First-principles data

compound	symmetry	system	theory	remark	result	experimental value
rock-salt TiC	Fm-3m, #225	-	TM	-	volume per atom 10.1 Å³/atom	volume 10.13 Å³/atom (diffraction)
HfSn2PtS8	C2/m, #12	-	LC-ωPBE	-	calculated band gap 5.99 eV	-
Ta2P3	P-6m2	-	DFT-PBEsol	-	single-crystal elastic constant C33 437.4 GPa; single-crystal elastic constant C44 103.8 GPa; directionally averaged bare plasma frequency 3.166 eV; in-plane Drude plasma frequency 3.271 eV; unscreened plasma frequency along c 2.944 eV; orientationally averaged ρλ figure of merit 21.28 10⁻¹⁶ Ω m²	-
CoZn	Pm-3m, #221	-	AM05	-	volume per atom 11.3 Å³/atom	-
MnPd2	Immm, #71	-	PBEsol+SOC	not the ground state	mean density of states in a window of roughly ±0.2 eV centred on E_F 0.710 states/eV per atom; largest on-site spin moment 3.872 μB; largest magnitude of the atomic orbital moment μ_L 0.018 μB	MnPd2 (orthorhombic, Pnma): ordered moment 4 μB (powder, for Mn, sample with 32 at% Mn, neutron diffraction)
ordered Al0.75In0.25OCl	Fmm2, #42	-	rVV10	doubtful	hole eff. mass (directional harmonic avg.) 2.243 m0	-
Mo4N3	R-3m	-	r²SCAN+SOC	-	calculated band gap 0.00 eV	-
Sr4Zn	I4/mmm	-	AM05	-	volume per atom 38.9 Å³/atom	-
ordered Hf0.5Ti0.5GeSi	C2, #5	-	DFT-r2SCAN	-	ρ_calc 7.449 g/cm^3; average nearest-neighbour interatomic distance 2.624 Å; cell parameter a 5.026 Å; lattice parameter b 8.606 Å; c 5.073 Å; conventional unit cell angle β 119.6 deg	-
L11 PtCu	-	+4.5% (11-20) biaxial strain, out-of-plane dimension fixed	LDA (VWN)	-	mean density of states in a window of roughly ±0.2 eV centred on E_F 0.477 states/eV per atom; avg. Fermi velocity v_F 6.911 10⁵ m/s	-
Ag2HgCl2Br2	C2, #5	-	DFT-PBEsol	-	bulk elastic modulus 10 GPa	-
NbNiCuAl	P63mc, #186	-	DFT (LDA)	-	volume per atom 13.3 Å³/atom	-
CrB-type YSi	-	+3% (100) biaxial strain, out-of-plane dimension fixed	MACE-MPA-0 (machine-learned potential)	-	frequency of the lowest Γ-point optical mode (negative values denote imaginary frequencies) 123.4 cm⁻¹	-
B2NP	P-4m2, #115	under 6 GPa	DFT-PBEsol	without LO-TO splitting	highest phonon wavenumber at q = 0 (without LO–TO splitting) 996 cm⁻¹	-
ordered Sr0.5Ca0.5Al2O4	Pm, #6	-	vdW-DF	-	effective mass of electrons 0.42 m0	-
chalcopyrite ZnGeP2	I-42d, #122	-0.5% equibiaxial strain in (110)	SevenNet-0 (machine-learned potential)	-	volume per atom 20.4 Å³/atom	unstrained ZnGeP2 (I-42d): volume 20.05 Å³/atom (diffraction)
Ba2ZnSn	Fm-3m	-	DFT-HSE06	-	isotropic aggregate V_P 3.131 km s⁻¹; speed of sound (shear waves, polycrystal) 1.916 km s⁻¹; Debye temperature from elastic wave velocities 188.9 K	-
NaAg2InCl6	R3, #146	-4.5% equibiaxial strain in (0001)	WC	-	strain-induced change in total energy 13.00 meV per atom; average in-plane normal stress (+ tensile, − compressive) -1.741 GPa	-
ZrNiGe	P63mc, #186	-	DFT-PBEsol	-	calculated band gap 0.00 eV	-
Sr3MgAg2	P4/mmm, #123	-	DFT-r2SCAN	-	cell parameter a 3.940 Å; c 12.35 Å; ρ_calc 4.357 g/cm^3; average nearest-neighbour interatomic distance 3.418 Å; mean bond length at the Sr site for 13-fold coordination 3.641 Å	-
ordered FeNi2Mg0.5Hg0.5N	I4/mmm, #139	-	DFT-HSE06	-	magnetic moment 0.42 μ_B/atom	-
In3BAsSb3	Pm	-	MACE-MPA-0 (machine-learned potential)	without LO-TO splitting	highest phonon wavenumber at q = 0 (without LO–TO splitting) 423 cm⁻¹	-
Ti2NSb	P63/mmc, #194	-	PET-OMat-S (machine-learned potential)	-	volume per atom 14.7 Å³/atom	-
PbMg4Te2Se3	Cm, #8	-	DFT-PBEsol	-	ρ_calc 4.328 g/cm^3; average nearest-neighbour interatomic distance 2.639 Å; cell parameter a 22.00 Å; lattice parameter b 4.423 Å; c 6.411 Å; conventional unit cell angle β 101.5 deg	-
ordered Cd0.5Hg0.25Zn0.25S	Cm, #8	-	PET-OMat-S (machine-learned potential)	-	bulk elastic modulus 55 GPa	-
V2W2C3	Imm2, #44	-	DFT-PBEsol	-	frequency of the lowest Γ-point optical mode (negative values denote imaginary frequencies) 83.11 cm⁻¹	-
HfIn2Al	I-4m2, #119	-	SevenNet-0 (machine-learned potential)	-	single-crystal elastic constant C11 96.15 GPa; single-crystal elastic constant C12 101.4 GPa; single-crystal elastic constant C13 57.06 GPa; single-crystal elastic constant C33 125.4 GPa; single-crystal elastic constant C44 14.67 GPa	-
In3Al2N5	I-4m2	-	r²SCAN+D3(BJ)-ATM	-	calculated E_g^dir 0.884 eV	Al0.40In0.60N (alloy, P63mc): optical gap 2.3 eV (film, 298 K, apparent gap, high residual carrier concentration, optical transmittance)
TiWAl	Cmcm, #63	-	r²SCAN+SOC	-	volume per atom 15.6 Å³/atom	-
MgLaCuP2	P3m1	-	PET-OMAD-S (machine-learned potential)	-	ΔH_f -0.92 eV atom⁻¹	-
Al2AsSb	P3m1	+1% biaxial strain in the (0001) plane	DFT-r2SCAN	-	strain-induced change in total energy 2.310 meV per atom; average in-plane normal stress (+ tensile, − compressive) 1.405 GPa	-
HfZrSbN	P-6m2	-	DFT (LDA)	-	calculated band gap 0.00 eV	-